{"compound": "F3InV", "space_group": "Pm-3m, #221", "system": "-1% biaxial strain in the (111) plane", "method": "DFT (PBEsol)", "magnetization M [μB/atom]": 0.00}
{"compound": "GeIn2S2Te2", "space_group": "R3m, #160", "method": "vdW-DF3-opt2", "formation enthalpy [eV/atom]": -0.37}
{"compound": "AgCd2GaSe4", "space_group": "I-42m, #121", "method": "DFT-LDA", "remark": "doubtful: the gap is so narrow that the bands may be inverted", "harmonic average of the effective mass of holes over crystal directions [mₑ]": 0.076}
{"compound": "Al5C3N", "space_group": "P63mc, #186", "system": "+1% biaxial strain in the (0001) plane", "experiment": "unstrained Al5C3N (alloy, P63/mmc): band gap = 2.2 eV", "method": "AK13", "calculated bandgap [eV]": 1.40}
{"compound": "CsRbLi3I5", "space_group": "Cm", "method": "HSE06 hybrid DFT", "remark": "doubtful: it includes the strain energy of another functional's geometry", "energy relative to the composition-weighted average of Cs2Li3I5 and Rb2Li3I5 in their C2/m forms [meV atom⁻¹]": 1.490}
{"compound": "ordered CdS0.25Te0.75", "space_group": "Amm2, #38", "method": "r2SCAN meta-GGA", "calculated E_g^dir [eV]": 0.683}
{"compound": "ordered Si0.5Ge0.125Sn0.375", "space_group": "Cmm2, #35", "method": "DFT-LDA", "formation enthalpy [eV/atom]": 0.12}
{"compound": "FeO7P2Zn", "space_group": "P1, #1", "method": "HSE06 hybrid DFT", "remark": "doubtful: it includes the strain energy of another functional's geometry", "energy relative to the composition-weighted average of Fe2P2O7 and Zn2P2O7 in their C2/m forms [meV atom⁻¹]": -68.87}
{"compound": "Mg2HgZn3O6", "space_group": "P3m1", "method": "DFT (PBEsol)", "minimum optical phonon frequency ω_min at the Γ point (imaginary modes negative) [1/cm]": 21.28}
{"compound": "Cu4GeSiTe6", "space_group": "Cm, #8", "method": "r2SCAN+rVV10", "D(E) averaged from about 0.4 eV below to about 0.4 eV above E_F [states/eV per atom]": 0.197}
{"compound": "Mo4W", "space_group": "P-1", "method": "HSEsol", "calculated bandgap [eV]": 0.00}
{"compound": "CN4Ti2W3", "space_group": "P3m1, #156", "method": "HSE06 hybrid DFT", "remark": "doubtful: it includes the strain energy of another functional's geometry", "formation enthalpy [eV/atom]": -0.80}